Calculated properties

crystal  symmetry  case  theory  remark  result  lab value
In$_{3}$Li  Pm$\bar{3}$m, No. 221  using the In$_{3}$Ga cell parameters  DFT (LDA)  doubtful: the k-mesh, or the interpolation on it, may be too coarse  N(E) within ~0.2 eV of E$_{F}$ 0.468 states/eV per atom; Fermi-surface average of v$_{F}$ 10.22 10⁵ m/s  -
cobalt digermanide  Cmce, No. 64  ε$_{biax}$ = +1.5% in the (001) plane  DFT (PBEsol)  -  N(E) within ~0.4 eV of E$_{F}$ 0.469 states/eV per atom; ΔE vs. the undeformed cell 5.205 meV/atom; half-trace of the in-plane stress tensor (compression negative) 3.890 GPa  -
FeGaGe  F$\bar{4}$3m, No. 216  -  vdW-DF-cx  without LO-TO splitting  highest-frequency Γ mode without LO–TO splitting 234 cm⁻¹  -
In$_{5}$Al$_{3}$N$_{4}$Sb$_{4}$  R3m, No. 160  -  HISS+SOC  -  computed energy gap 0.00 eV  -
BaZnOSe  P3m1  on the lattice of BaZnOTe  DFT (LDA)  without LO-TO splitting  highest-frequency Γ mode without LO–TO splitting 509 cm⁻¹  -
Pb$_{5}$S$_{3}$Te$_{2}$  C2/m, No. 12  -  AM05  -  cell volume per atom 28.8 Å³/atom  -
HfZrCSb  P$\bar{6}$m2, No. 187  -  hybrid DFT (HSE06)  -  formation energy from the elements -0.90 eV per atom  -
VCo$_{3}$Se$_{4}$  P$\bar{4}$3m, No. 215  -  hybrid DFT (HSE06)  without LO-TO splitting  highest-frequency Γ mode without LO–TO splitting 364 cm⁻¹  -
Cd$_{3}$Zn$_{2}$STe$_{4}$  Imm2, No. 44  -  DFT (PBEsol)  -  computed lowest direct bandgap 0.651 eV  -
GaAl$_{6}$As$_{5}$Bi$_{2}$  R3m, No. 160  -  DFT (r2SCAN)  without LO-TO splitting  highest-frequency Γ mode without LO–TO splitting 373 cm⁻¹  -
Pt3Te2  R32  -  DFT (PBEsol)  -  lowest optical-branch frequency at the BZ center (negative for an imaginary mode) 100.0 cm⁻¹; basal-plane resistivity due to electron-phonon scattering at 300 K 20.58 μΩ·cm; c-axis resistivity due to electron-phonon scattering at 300 K 22.01 μΩ·cm; λ$_{e}$-ph 0.232; electron mean free path (EMFP) at 300 K 11.59 nm  -
TaNbSi$_{2}$C$_{4}$  P3m1, No. 156  -  DFT (PBEsol)  without LO-TO splitting  highest-frequency Γ mode without LO–TO splitting 719 cm⁻¹  -
Nb$_{2}$Ni  I4/mcm, No. 140  -  DFT (r2SCAN)  -  formation energy from the elements -0.17 eV per atom  -
HfCo$_{3}$Zn$_{2}$  P4/mmm, No. 123  -  DFT (r2SCAN)  doubtful; without LO-TO splitting  highest-frequency Γ mode without LO–TO splitting 222 cm⁻¹  -
Nb$_{3}$V$_{2}$Cr  Cmmm, No. 65  ε$_{biax}$ = +2.4% in the (001) plane  DFT (r2SCAN)  -  N(E) within ~0.2 eV of E$_{F}$ 1.382 states/eV per atom; ΔE vs. the undeformed cell 12.53 meV/atom; half-trace of the in-plane stress tensor (compression negative) 5.328 GPa  -
RuAuF6  R-3  -  DFT (r2SCAN)  not the ground state  lattice parameter along the a axis 5.179 Å; c lattice constant 14.99 Å; volumetric mass density 5.894 g/cm^3; mean nearest-neighbor separation 1.949 Å  -
rubidium chloride  P6$_{3}$/mmc, No. 194  -  DFT (PBEsol)  without LO-TO splitting  highest-frequency Γ mode without LO–TO splitting 156 cm⁻¹  RbCl (Fm-3m): highest zone-centre phonon = 118 cm⁻¹ (film, far-infrared transmission)
NiRhF$_{6}$  R$\bar{3}$, No. 148  ε$_{biax}$ = -1.2% in the (0001) plane  DFT (PBEsol)  -  N(E) within ~0.2 eV of E$_{F}$ 0.784 states/eV per atom; spin polarization P close to the Fermi level -55.02 %; maximum local spin moment 1.741 Bohr magnetons; ΔE vs. the undeformed cell 0.631 meV/atom; half-trace of the in-plane stress tensor (compression negative) -0.659 GPa  -
K2YRuO6  Fm-3m  -  DFT (r2SCAN)  -  formation energy from the elements -1.98 eV per atom  -
NaAl$_{2}$S$_{3}$I  Cm, No. 8  ε$_{biax}$ = -1.5% in the (001) plane  r²SCAN+rVV10  -  computed energy gap 2.93 eV  -
B4AsSb3  R3m  -  DFT (LDA)  doubtful: it includes the strain energy of another functional's geometry  formation energy from the elements 0.33 eV per atom  -
MgHgS$_{2}$  P$\bar{4}$m2, No. 115  -  GW (G₀W₀@PBE)  -  computed energy gap 2.04 eV  -
Pt$_{4}$Cd  R$\bar{3}$m, No. 166  -  DFT (r2SCAN)  -  lowest optical-branch frequency at the BZ center (negative for an imaginary mode) 38.74 cm⁻¹  -
MgCd$_{2}$S$_{3}$  P$\bar{3}$m1, No. 164  -  PET-OMat-S (machine-learned potential)  -  cell volume per atom 19.9 Å³/atom  -